DFT results

RhIr4 (I4/m)
functional: r2SCAN meta-GGA
V/N: 14.1 Å³ per atom

ZrMnGe (Pnma), (101) facet
functional: r2SCAN meta-GGA
surface energy: 2.01 J/m²

Rb3AgPb4 (Pmmn)
functional: r2SCAN meta-GGA
V/N: 41.9 Å³ per atom

BiRuTe (P21/c), elements: metals
functional: r2SCAN+rVV10
minimum anti-site pair energy: -0.02 eV

kesterite Ag2ZnGeS4
functional: the study of doping limits (r2SCAN+rVV10, against HSE06's band edges)
n-type doping limit below the conduction band minimum: 0.64 eV
EF − EV at the p-type doping limit: 0.26 eV
min(n-type doping limit below CBM, p-type doping limit above VBM): 0.26 eV

wurtzite MgSe (P63mc)
functional: HSE06 hybrid DFT
calculated energy gap: 3.68 eV
observed: MgSe (zincblende, F-43m): band gap 4.0 eV

Zn4O3S (I-42m)
functional: the study of doping limits (r2SCAN, against HSE06's band edges)
n-type doping limit below the conduction band minimum: -1.49 eV
EF − EV at the p-type doping limit: 0.71 eV

Na3VO4 (I-42m)
functional: r2SCAN meta-GGA
modulus of elasticity in shear: 20.8 GPa
Young's modulus: 55.4 GPa

Y2Co7 (R-3m)
functional: r2SCAN meta-GGA
E_form: -0.08 eV per atom

AlS (R-3m)
functional: r2SCAN+rVV10
E_form: -1.00 eV per atom

ordered Ba0.875Ca0.125PtTeO6 (P312), (10-10) facet
functional: r2SCAN meta-GGA
remark: may be polar
surface energy: 1.32 J/m²

ZrTiAl (P63/mmc)
functional: r2SCAN meta-GGA
V/N: 18.9 Å³ per atom

Tl2B2Se7 (C2/c)
functional: r2SCAN meta-GGA
net magnetic moment μ: 0.00 μB/atom

CaCrO4 (I41/amd), (100) surface
functional: r2SCAN meta-GGA
E_ads(H2O) on a metal or metalloid ion: -0.68 eV
E_ads(NH3) on a metal or metalloid ion: -0.75 eV
H2O adsorption energy minus NH3 adsorption energy on a metal/metalloid cation: 0.07 eV

CaPdHg5 (P4/mmm), (102) surface
functional: r2SCAN meta-GGA
workfunction: 3.81 eV

Pb15MgZr16O48 (Imm2)
functional: HSE06 hybrid DFT
calculated energy gap: 4.02 eV

NdCo9Si4 (I4/mcm), (001) facet
functional: r2SCAN meta-GGA
surface energy: 2.30 J/m²

La2Ni3Ir (R-3m), (02-21) facet, spin-paired calculation
functional: r2SCAN meta-GGA
workfunction: 2.67 eV

CaSc2O4 (Pnma)
functional: an estimate of Ce³⁺'s light (PBEsol ΔSCF and a learned potential's force constants, scaled to measurement)
estimated Eem (Ce³⁺, 5d→4f): 2.13 eV

Hf2FeGe2 (C2/m)
functional: r2SCAN meta-GGA
calculated density: 11.10 g/cc
cohesion energy: 5.60 eV per atom
density of states at the Fermi level: 0.40 per eV per atom

Ag2P2O7 (C2/m)
functional: r2SCAN meta-GGA
E_form: -1.56 eV per atom

Sr3Ni6Sb4As2 (Immm)
functional: r2SCAN meta-GGA
E_form: -0.62 eV per atom

Zn7Hf8VF48 (R-3)
functional: PBE0
calculated density: 4.50 g/cc
energy relative to competing phases: 0 meV per atom

orthorhombic MgSiN2 (Pna21), (010) facet
functional: the study of adsorption in HSE06+D4 (starting from r2SCAN's structures)
energy change on oxygen adsorption using the HSE06 hybrid functional with Grimme's D4 dispersion: 1.54 eV
energy change on sulfur adsorption using the HSE06 hybrid functional with Grimme's D4 dispersion: -0.63 eV
E_ads(O) − E_ads(S) (HSE06+D4): 2.169 eV